First-principles data

Crystal	Symmetry	System	expt.	Theory	Remark	Calculated band gap [eV]
rhombohedral AuInO₂ (gold indium oxide)	R3̄m, rhombohedral	-	-	r2SCAN	-	0.27
monoclinic BaAu₂NbS₄ (barium gold niobium sulfide)	Cm, monoclinic	-	-	r2SCAN	-	0.00
triclinic MnGaAlTe₃Se	P1, triclinic	-	-	HSE06	-	2.07
orthorhombic Na-Pd-Zn compound NaPdZn	Pnma, orthorhombic	-	-	r2SCAN	-	0.00
hexagonal Sc-Ag-Pb compound ScAgPb	P6₃/mmc, hexagonal	-	-	r2SCAN	-	0.00
tetragonal BeSnP₂ (beryllium tin phosphide)	I4̄2d, tetragonal	-	-	r2SCAN	-	1.21
orthorhombic ThVO₄ (thorium vanadium oxide)	Cmc2₁, orthorhombic	-	-	HSE06	-	2.58
monoclinic indium vanadate	P2₁, monoclinic	-	-	DD-RSH-CAM with spin-orbit coupling	-	3.91
monoclinic Ni₂Pd₇Sb (nickel palladium antimonide)	C2/m, monoclinic	-	-	r2SCAN	-	0.00
triclinic Cd₃MnFe₄Ga₄S₁₆	P1, triclinic	-	-	HSE06	-	2.29
triclinic Ag-Bi compound AgBi₃	P1̄, triclinic	-	-	r2SCAN+rVV10	-	0.00
tetragonal silver gallium oxide	I4̄2d, tetragonal	-	AgGaO2 (3-layer polytype, R-3m): band gap = 2.5 eV (powder, diffuse reflectance)	HSE06	-	1.61
tetragonal Sr₃Tc₂O₇ (strontium technetium oxide)	I4/mmm, tetragonal	-	-	HSE06	-	2.96
NbAsS5	P-1	-	-	r2SCAN+rVV10	-	0.54
monoclinic SrGa₂GeSiO₈	P2₁/c, monoclinic	-	-	r2SCAN	-	4.26
tetragonal Sr₄SnTe₅ (strontium tin telluride)	I4, tetragonal	-	-	r2SCAN+rVV10	-	1.92
Ni2WAl	Fm-3m	-	-	r2SCAN	-	0.00
HoVO4	I41/amd	-	band gap = 3.79 eV (optical absorption)	HSE06	4f levels left out	4.48
orthorhombic WTeO₆	Imma, orthorhombic	-	-	GW (G0W0@HSE06)	-	4.56
tetragonal CuMg₂InSe₄ (copper magnesium indium selenide)	I4̄2m, tetragonal	-	-	HSE06	-	1.86
BaSnSb2S6	P63/mmc	-	-	r2SCAN	-	0.93
orthorhombic LaNbS₃ (lanthanum niobium sulfide)	Pnma, orthorhombic	-	-	HSE06	-	0.38
trigonal ZnSb₂Te₄	P3̄m1, trigonal	start: r²SCAN	-	GW (G0W0@r2SCAN)	-	0.69
orthorhombic MgBeSe₂ (magnesium beryllium selenide)	Pna2₁, orthorhombic	-	-	r2SCANh	-	4.40